Calculated properties

DFT (LDA) predicts that Si5C in P3m1, #156 (biaxially strained by +0.8% in the (0001) plane) has a volume per atom of 16 Å^3/atom.
MACE-MPA-0 (machine-learned potential) predicts that EuLaPt2Zn2 in P-3m1, #164 (remark: without LO-TO splitting) has a highest optical phonon frequency at Γ of 175 cm-1.
rVV10 predicts that ScBi3Se4Te2 in Cm, #8 has a volume per atom of 31 Å^3/atom.
r²SCAN+rVV10 predicts that SnPb3Te4 in Pm-3m has a heat of formation of -0.4 eV/atom.
As measured, Ti2Cu3 (I4/mmm) has a volume of 13.77 Å³/atom (diffraction). SG4 predicts that Ti2Cu3 in C2/m has a volume per atom of 13 Å^3/atom.
r²SCAN+D3(BJ) predicts that ordered PtSe1.5Te0.5 in P3m1, #156 (+1% strain applied along the [1-100] axis) has a lowest zone-center optical phonon frequency (negative if imaginary) of 34.40 cm-1.
PET-MAD-S 1.6 (machine-learned potential) predicts that ordered Mo0.25W0.75O3 in Pm, #6 (biaxially strained by +0.8% in the (001) plane) has a volume per atom of 14 Å^3/atom.
DFT-r2SCAN predicts that LiCuHgSiS4 in I-4 has a mass density of 4.471 g/cc, a mean distance to the closest neighbouring atom of 2.249 Å, an a-axis lattice constant of 5.494 Å, a unit-cell parameter c of 10.52 Å and a mean distance between the lithium site and the 4 closest atoms of 2.403 Å.
SevenNet-l3i5 (machine-learned potential) predicts that V3Zn in Cmmm has a lowest zone-center optical phonon frequency (negative if imaginary) of 70.11 cm-1.
SevenNet-0 (machine-learned potential) predicts that Ti3Si4C7 in R3m, #160 has a heat of formation of -0.2 eV/atom.
RPA@r²SCAN predicts that PtRh2Ga in Cmmm, #65 has a heat of formation of -0.4 eV/atom.
DFT-r2SCAN gives Ca2VNi2 in C2/m, #12 a longitudinal sound velocity vl (polycrystalline) of 4.796 km/s, a transverse sound velocity vt of the polycrystalline aggregate of 2.411 km/s and a θD from the mean sound velocity of 297.7 K.
DFT-r2SCAN predicts that trimagnesium dinitride (Mg3N2) in R-3c, #167 (+1% strain applied along the [0001] axis) has a volume per atom of 12 Å^3/atom.
DFT-r2SCAN gives PdO2F in C2221 (on the lattice of NiO2F) a lowest zone-center optical phonon frequency (negative if imaginary) of 160.8 cm-1.
DFT-r2SCAN predicts that Ga2Al2TeS3Se2 in P1 (remark: without LO-TO splitting) has a highest optical phonon frequency at Γ of 487 cm-1.
OFR2 gives Sc4ZrC4 in I4/m, #87 (remark: doubtful: it includes the strain energy of another functional's geometry) a heat of formation of -0.6 eV/atom.